{"formula": "InGa5Al2N8", "sg": "No. 111", "xc": "r²SCAN", "theoretical energy band gap [eV]": 2.27}
{"formula": "TaV2MoCN3", "sg": "No. 156", "xc": "HSE03", "theoretical energy band gap [eV]": 0.00}
{"formula": "ScGaSi2O7", "sg": "No. 5", "xc": "MACE-MPA-0 (machine-learned potential)", "remark": "without LO-TO splitting", "ω_max(Γ) [cm^-1]": 1086}
{"formula": "In2Ga6TeSe7", "sg": "No. 156", "case": "+1.8% shear strain between [1-100] and [0001]", "xc": "LDA", "directionally averaged hole effective mass (harmonic mean) [m0]": 0.129, "E_strain [meV per atom]": 0.213, "τ [GPa]": 0.152}
{"formula": "indium metal", "sg": "No. 221", "xc": "PBEsol", "mean atomic volume [A^3/atom]": 27.3, "expt.": "In (I4/mmm): volume = 25.49 Å³/atom (diffraction)"}
{"formula": "ordered CdS0.5Se0.5", "sg": "No. 156", "case": "+1.5% biaxial strain in the (0001) plane", "xc": "PBEsol", "theoretical energy band gap [eV]": 0.65}
{"formula": "MoCo2Al", "sg": "No. 225", "xc": "PW91", "remark": "doubtful", "enthalpy of formation [eV/atom]": -0.20}
{"formula": "YPt2InBi", "sg": "No. 129", "xc": "r²SCAN", "density of states within about 0.2 eV of the Fermi energy [states/eV per atom]": 0.508}
{"formula": "ErTaP2Cl2", "sg": "No. 166", "case": "at 6 GPa", "xc": "PBE", "total magnetic moment per atom [μB per atom]": 0.44}
{"formula": "β-GaS", "sg": "P63/mmc", "case": "on the lattice of GaSe", "xc": "LDA", "theoretical min. direct gap [eV]": 0.751, "expt.": "unstrained GaS (hexagonal layered, P63/mmc): smallest direct gap = 3.1 eV"}
{"formula": "ordered In0.75Ga0.25Sb", "sg": "No. 215", "xc": "LDA", "enthalpy of formation [eV/atom]": -0.09}
{"formula": "trigonal elemental selenium", "sg": "No. 154", "case": "+0.8% biaxial strain in the (0001) plane", "xc": "LDA", "directionally averaged hole effective mass (harmonic mean) [m0]": 0.181, "E_strain [meV per atom]": 0.437, "mean in-plane stress σ∥ (positive = tensile) [GPa]": 0.360, "expt.": "unstrained Se (trigonal, P3121): hole mass = 1.4 m_e (density-of-states)"}